ordered Mg1.5Zn0.5VO4 (R-3m, no. 166), uniaxial strain ∥ [0001]: +2.4% by DFT (PBEsol) -> largest spin moment on one atom 0.966 μB, energy relative to the unstrained cell 3.790 meV/atom, uniaxial stress, positive in tension 5.176 GPa
In2Ni3As (R-3m), on the lattice of Mg2Ni3As by r2SCAN+rVV10 -> calculated band gap 0.00 eV
C14H8N2Se3 (Pca21), at 4 GPa by DSH (remark: doubtful: differences from other cells or methods may come from unequal k-meshes, smearings or other settings) -> calculated smallest direct gap 2.344 eV
HoSe (I4/mmm, no. 139), +3% uniaxial deformation along [100], cell otherwise fixed by r2SCAN meta-GGA -> net moment 0.00 μB per atom
LaPd (Cmcm, no. 63) by MACE-MPA-0 (machine-learned potential) -> volume 26.0 Å³ per atom
As2CdCuLa (P3m1, no. 156) by vdW-DF2 -> shear modulus (Hill average) 21.93 GPa, Young's modulus (Hill average) 56.73 GPa, elastic constant C11 98.67 GPa, elastic constant C12 26.02 GPa, elastic constant C13 24.24 GPa
FeCr2S4 (Fd-3m), -0.5% uniaxial strain along [001] by DFT (PBEsol) -> density 4.200 g/cm³, mean distance to the nearest neighbour 2.257 Å, shortest distance from Cr to its first shell of neighbours 2.354 Å, longest distance from Cr to its first shell of neighbours 2.358 Å, mean transverse strain 0.152 % [observed: unstrained FeCr2S4 (daubréelite, Fd-3m): density = 3.81 g/cm³ (measured density, natural mineral)]
CoRu3Sc2 (R-3m, no. 166), uniaxial strain ∥ [0001]: -1% by HSE06 hybrid DFT -> net moment 0.13 μB per atom
Sn5Se7 (C2/m) by HSE06 hybrid DFT (remark: doubtful: it includes the strain energy of another functional's geometry) -> energy of formation -0.37 eV per atom
AsBaPRu2 (I4mm, no. 107) by BLYP -> density of states within about 0.2 eV of the Fermi level 0.355 states/eV per atom
LaMgNi2Sn2 (P-3m1, no. 164) by LAK (remark: doubtful: it includes the strain energy of another functional's geometry) -> energy of formation -0.39 eV per atom
tetragonal CaO4W, (100) plane strained biaxially by +3% by r2SCAN meta-GGA -> mean electron mass 3.00 electron masses
AsAu3O6 (Cmmm, no. 65) by r2SCAN meta-GGA -> density of states within about 0.2 eV of the Fermi level 0.453 states/eV per atom
defect pyrochlore O3PbSn by N12 -> density of states within about 0.4 eV of the Fermi level 0.735 states/eV per atom
CuNi3Pt4 (P4/mmm, no. 123), +3% uniaxial deformation along [001], cell otherwise fixed by HSE06 hybrid DFT (remark: doubtful) -> energy relative to the unstrained cell 9.554 meV/atom, uniaxial stress, positive in tension 7.090 GPa
beta-MnO2 by DFT (PBEsol) -> volume 9.0 Å³ per atom [observed: volume = 9.25 Å³/atom (diffraction)]
ordered Ta0.2Nb0.8N (R-3m, no. 166), 1.5 GPa by DFT (PBEsol) -> density of states within about 0.2 eV of the Fermi level 0.456 states/eV per atom
Zr3SiAs (Cmcm) by HSE06 hybrid DFT -> volume 20.7 Å³ per atom
ordered Zn0.2Cd0.2Hg0.6S0.4Te0.6 (Pm, no. 6), (001) plane strained biaxially by -0.5% by MACE-MPA-0 (machine-learned potential) -> energy relative to the unstrained cell 0.366 meV/atom, mean in-plane stress, positive in tension -0.377 GPa
AgAl2Pd6 (Fmmm, no. 69), lattice fixed to that of Pd6CuAl2 by MACE-MPA-0 (machine-learned potential) -> bulk modulus 185 GPa
F2O3Te2 (P-1, no. 2), uniaxial strain ∥ [100]: +3.6% by r2SCAN+D3(BJ) -> longest distance from Te to its first shell of neighbours 2.509 Å, mean transverse strain -0.922 %
ClPTe (P3m1, no. 156), lattice fixed to that of TeAsCl by DD-PBE0 -> calculated smallest direct gap 1.299 eV
NbInF3 (Pm-3m) by LDA (VWN) -> density of states within about 0.2 eV of the Fermi level 1.275 states/eV per atom
ordered Hg0.375Zn0.625S0.75Te0.25 (P3m1, no. 156) by PET-OMAD-S (machine-learned potential) -> volume 23.5 Å³ per atom